First-principles data

According to r2SCAN, Ge2 N3 O4 Sc3 (No. 119) has a volume of 11 Å3/atom.
According to PBEsol, Ce1 In3 Rh1 Zn2 (No. 115) has a volume of 21 Å3/atom.
According to AM05, rock-salt barium sulfide (+1% uniaxial deformation along [110]) has a volume of 33 Å3/atom. Measurements on unstrained BaS (Fm-3m) find a volume of 32.58 Å³/atom (diffraction).
At the PET-OMat-S (machine-learned potential) level, ordered InP0.5As0.5 (No. 156) (ordered P3m1 structure with 25% unlike-atom pairs) shows a volume of 28 Å3/atom.
At the PBE+D3(BJ) level, indium nitride (InN) shows a volume of 16 Å3/atom. Experiment gives it a volume of 15.39 Å³/atom (diffraction).
At the LDA level, ZrV (Cmmm) (remark: doubtful) shows a volume of 17 Å3/atom.
According to PBEsol, octalithium stannate (Li8SnO6) (No. 148) has a volume of 9 Å3/atom. In the lab, it shows a volume of 8.77 Å³/atom (diffraction).
At the PBE level, Mg2 S4 Sn1 (No. 62) (+1.2% uniaxial deformation along [010]) shows a volume of 22 Å3/atom.
At the GFN1-xTB (tight binding) level, ordered W0.5Mo0.5S1.25Se0.75 (No. 156) ((0001)-plane biaxial strain: +2.4%) (remark: doubtful: it relaxed to a cell whose proportions differ from the given one's by over 8%) shows a volume of 19 Å3/atom.
At the PBEsol level, La4 O9 Y2 (No. 146) ((0001)-plane biaxial strain: +1%) shows a volume of 15 Å3/atom.
At the PBE level, WC-type molybdenum phosphide shows a volume of 15 Å3/atom. Measurements on MoP (P-6m2) find a volume of 14.35 Å³/atom (diffraction).
At the PBE level, ordered Sn0.5Ge0.5Te (No. 166) shows a volume of 30 Å3/atom.
At the MACE-MPA-0 (machine-learned potential) level, ordered Cd0.5Zn0.5S0.75Te0.25 (No. 156) shows a volume of 25 Å3/atom.
According to r2SCAN, dizirconium carbide (Zr2C) (No. 166) has a volume of 17 Å3/atom.
According to WC, β-silicon nitride (initialized in the P63 phase) has a volume of 11 Å3/atom. Experiment gives it a volume of 10.39 Å³/atom (200 K, diffraction).
At the PBEsol level, TaSbO5 (Pm) shows a volume of 14 Å3/atom.
According to PBE, Cs2 Ge1 I6 Pb1 (No. 123) (1.5 GPa) has a volume of 45 Å3/atom.
At the MACE-MPA-0 (machine-learned potential) level, SrCaRu2O6 (I-42m) shows a volume of 12 Å3/atom.
According to PET-OMat-S+D3(BJ) (machine-learned potential), Hf3ZrS7Se (Cm) (-1.2% uniaxial strain along [010]) has a volume of 22 Å3/atom.
At the LDA level, Cd3 In2 O8 Sn1 (No. 8) shows a volume of 14 Å3/atom.
At the TPSS level, trigonal tellurium (No. 152) shows a volume of 35 Å3/atom. Experiment gives Te (P3121) a volume of 33.77 Å³/atom (diffraction).
At the PBE level, Ga2SbAs (P3m1) shows a volume of 27 Å3/atom.
According to PBE, TiO2 (P6222) has a volume of 20 Å3/atom. As measured, TiO2 (P42/mnm) has a volume of 10.40 Å³/atom (diffraction).
At the rev-vdW-DF2 level, Mg1 O2 Sn1 (No. 99) shows a volume of 18 Å3/atom.